{"formula": "Zr6Hg2O", "sg": "Fm-3m", "xc": "DFT (r2SCAN)", "cell volume per atom [Å^3/atom]": 20}
{"formula": "Tl2Cd5Te3F6", "sg": "I-4m2", "xc": "r²SCAN+rVV10", "cell volume per atom [Å^3/atom]": 23}
{"formula": "Nb3N2", "sg": "Pbcn", "xc": "r²SCAN+rVV10", "cell volume per atom [Å^3/atom]": 12}
{"formula": "Sc₂YB₆", "sg": "P6/mmm", "xc": "DFT (r2SCAN)", "cell volume per atom [Å^3/atom]": 11}
{"formula": "C15 V₂Hf", "case": "spin-restricted", "xc": "DFT (r2SCAN)", "cell volume per atom [Å^3/atom]": 16, "expt.": "V2Hf (Fd-3m): volume = 16.97 Å³/atom (diffraction)"}
{"formula": "GaW₂Zr₃C₄", "sg": "P6₃/mmc", "xc": "DFT (r2SCAN)", "cell volume per atom [Å^3/atom]": 13}
{"formula": "CrV₃", "sg": "R3̄m", "xc": "DFT (r2SCAN)", "cell volume per atom [Å^3/atom]": 13}
{"formula": "K₂Rb₂Ge₉", "sg": "I4mm", "xc": "r²SCANh", "cell volume per atom [Å^3/atom]": 32}
{"formula": "Al₄Pt₂Ho₃", "sg": "P6̄", "xc": "DFT (r2SCAN)", "cell volume per atom [Å^3/atom]": 20}
{"formula": "PaTe", "sg": "Pm-3m", "xc": "r²SCAN+rVV10", "cell volume per atom [Å^3/atom]": 27}
{"formula": "In₄BiSb₃O₁₆", "sg": "P1̄", "xc": "DFT (r2SCAN)", "cell volume per atom [Å^3/atom]": 13}
{"formula": "SnTiBa₂O₆", "sg": "Amm2", "xc": "DFT (r2SCAN)", "cell volume per atom [Å^3/atom]": 14}
{"formula": "Co₃Fe₄B₂", "sg": "P4/mmm", "xc": "DFT (r2SCAN)", "cell volume per atom [Å^3/atom]": 10}
{"formula": "Ta₄CuNa₃O₁₂", "sg": "P4₂/nmc", "xc": "DFT (r2SCAN)", "cell volume per atom [Å^3/atom]": 11}
{"formula": "Ta₃Al₁₃O₂₁", "sg": "P3̄", "xc": "DFT (r2SCAN)", "cell volume per atom [Å^3/atom]": 9}
{"formula": "Al₂CuSiBS₇", "sg": "P3₁", "xc": "DFT (r2SCAN)", "cell volume per atom [Å^3/atom]": 21}